DFT results

With DFT (PBE), we obtain for Sn4Ni3 (C2/m, #12) (at 1.5 GPa) a longest Ni–neighbour distance in the first coordination sphere of 2.766 angstrom and a (V − V_0)/V_0 of -1.473 %.
Calculations on Al2Zr (Fd-3m, #227) with DFT (PBEsol) (remark: doubtful: differences from other cells or methods may come from unequal k-meshes, smearings or other settings) yield a min. optical phonon freq. at Γ (imag. as negative) of 156.0 cm^-1.
Calculations on Fe3MoGe4 (R3, #146) with MACE-MPA-0 (machine-learned potential) (remark: without LO-TO splitting) yield a highest optical phonon frequency at Γ of 241 cm^-1.
With DFT (PBE), we obtain for W3Cr2N5 (P-6m2, #187) an electronic density of states near the Fermi level (within about 0.2 eV) of 0.666 states/eV per atom.
Calculations on GeSiO4 (C2, #5) (-2% biaxial strain in the (001) plane) with rigid-ion Morse (force field) yield a strain energy per atom of 4.160 meV/atom and an average in-plane stress (σ_xx + σ_yy)/2 (tensile > 0) of -1.585 GPa.
With HSE06@PBE, we obtain for theta-Al2O3 (C2/m, #12) (-1.5% biaxial strain in the (001) plane) a calculated minimum direct band gap of 7.029 eV. As measured, unstrained Al2O3 (α, R-3c) has a band gap of 8.8 eV (300 K).
Calculations on Pb2HfTiO6 (P4/mmm) (at 15 GPa) with PBE0 yield a calculated minimum direct band gap of 3.476 eV.
Calculations on Al2ScLaO6 (P4/mmm, #123) with r2SCAN meta-GGA yield a calculated minimum direct band gap of 2.869 eV.
Calculations on monoclinic WMgO4 (+0.8% biaxial strain in the (100) plane) with PBE0@PBE yield a calculated band gap of 5.8 eV. As measured, unstrained WMgO4 (P2/c) has a band gap of 4.95 eV (77 K, excitation threshold of thermally stimulated luminescence).
With SevenNet-l3i5+D3(BJ) (machine-learned potential), we obtain for 2H-WSe2 (+0.5% biaxial strain in the (0001) plane) a strain energy per atom of 0.691 meV/atom and an average in-plane stress (σ_xx + σ_yy)/2 (tensile > 0) of 1.088 GPa.
With SevenNet-0 (machine-learned potential), we obtain for AlInMgO4 (R3m, #160) (-1% uniaxial strain along [1-100]) (remark: without LO-TO splitting) a highest optical phonon frequency at Γ of 669 cm^-1.
With PET-MAD-S 1.6 (machine-learned potential), we obtain for LiNa5F6 (C2/m, #12) (-1% uniaxial strain along [100]) a mean atomic volume of 11 Å³/atom.
Calculations on CuIn5Se8 (P-42m) (+2% biaxial strain in the (001) plane) with HSEsol yield a calculated band gap of 1.0 eV. As measured, CuIn5Se8 (P-42m) has a band gap of 1.32 eV (film).
With HSE06 hybrid DFT, we obtain for LiNbO3-type TiZnO3 a calculated minimum direct band gap of 4.539 eV. In experiments on TiZnO3 (R-3), the band gap is 3.06 eV.
With DFT (PBE), we obtain for ReMoS6 (P4/m, #83) an electronic density of states near the Fermi level (within about 0.2 eV) of 0.360 states/eV per atom.
With PET-MAD-S 1.6 (machine-learned potential), we obtain for WGeSi (I4mm, #107) (+1.5% biaxial strain in the (100) plane) a mean atomic volume of 14 Å³/atom.
With DFT (PBEsol), we obtain for B2 RuSc a mean atomic volume of 16 Å³/atom. As measured, it has a volume of 16.43 Å³/atom (diffraction).
Calculations on TlAu2Y (Fm-3m, #225) (at 1.5 GPa) with PET-OMat-S (machine-learned potential) (remark: without LO-TO splitting) yield a highest optical phonon frequency at Γ of 103 cm^-1.
With DFT (PBEsol), we obtain for Ni3PtGeSi3 (Pm, #6) a mean atomic volume of 13 Å³/atom.
With r2SCAN meta-GGA, we obtain for Ru6LaLuSi4 (P6/mmm, #191) (-1% biaxial strain in the (0001) plane) an out-of-plane strain normal to (0001) of 0.878 %.
With DFT (PBE), we obtain for ZrSrO3 (P4mm, #99) (at 6 GPa) a calculated band gap of 3.4 eV.
Calculations on CaPbTi2O6 (P4/mmm) with rSCAN yield a mean atomic volume of 12 Å³/atom.
Calculations on Ga2InAs3 (Imm2, #44) (+4.5% uniaxial strain along [001]) with SevenNet-0 (machine-learned potential) yield a min. optical phonon freq. at Γ (imag. as negative) of 62.67 cm^-1.
Calculations on Ti2CSi (Pmmn, #59) (at 12 GPa) with SCAN yield an electronic density of states near the Fermi level (within about 0.2 eV) of 0.318 states/eV per atom.